How well do first-principles methods describe C12H10O2 (P21/c)?

Volume: calculated: r2SCAN+D3(BJ) 9.77 Å³/atom; r2SCAN+rVV10 9.68 Å³/atom; rVV10 9.781 Å³/atom; HSE06+D3 10.1 Å³/atom; r2SCAN+D4 9.869 Å³/atom | experiment: 10.25 Å³/atom (150 K, diffraction)